| formula | symmetry | measured | method | V/N [A^3/atom] |
|---|---|---|---|---|
| monoclinic La4SbAsTe2 | P2/m | - | r2SCAN+rVV10 | 33.0 |
| monoclinic Rb2Na2CeO4 | C2/m | - | r2SCAN meta-GGA | 18.8 |
| triclinic C8H10BLiO10 | P-1 | - | r2SCAN+rVV10 | 9.6 |
| monoclinic CsNpBr6 | C2/c | - | r2SCAN+rVV10 | 35.5 |
| cubic CaAu2Bi | Fm-3m | - | r2SCAN meta-GGA | 23.1 |
| orthorhombic BaFeF4 | Cmc21 | volume 15.33 Å³/atom (diffraction) | r2SCAN+U | 15.2 |
| orthorhombic Cu5Ge | Cmmm | - | r2SCAN meta-GGA | 12.0 |
| trigonal TlSrPuBr6 | P-31c | - | r2SCAN+rVV10 | 38.1 |
| hexagonal Ti5Si3B | P63/mcm | - | r2SCAN meta-GGA | 13.9 |
| monoclinic VF3 | P21/c | VF3 (R-3c): volume 12.95 Å³/atom (diffraction) | r2SCAN+U | 12.8 |
| monoclinic Li2YPuTe4 | P2/m | - | r2SCAN+rVV10 | 29.1 |
| tetragonal CaMgCuGe2 | I-4m2 | - | r2SCAN meta-GGA | 19.3 |
| Pd2CuZn3 | P4/mmm | - | r2SCAN meta-GGA | 13.4 |
| orthorhombic La3Ga11 | Immm | - | r2SCAN meta-GGA | 20.6 |
| cubic NiIr7 | Fm-3m | - | r2SCAN meta-GGA | 13.9 |
| AcAs2O6Cl | C2/c | - | r2SCAN meta-GGA | 18.9 |
| rhombohedral ordered ScTe0.5Se0.5 | R-3m | - | r2SCAN meta-GGA | 22.9 |
| monoclinic C7H9ClO3 | P21 | - | r2SCAN+rVV10 | 9.5 |
| orthorhombic Sr3AgGa | Cmcm | - | r2SCAN+rVV10 | 33.6 |
| La9Ga4 | I4/m | - | r2SCAN meta-GGA | 30.8 |
| Hf6PdTe2 | P-62m | - | r2SCAN meta-GGA | 21.1 |
| monoclinic Mg3MnSe4 | P2/c | - | r2SCAN meta-GGA | 20.4 |
| La2Bi2O7 | P21 | - | r2SCAN meta-GGA | 15.7 |
| monoclinic Rb4Bi2O5 | Cm | - | r2SCAN meta-GGA | 24.6 |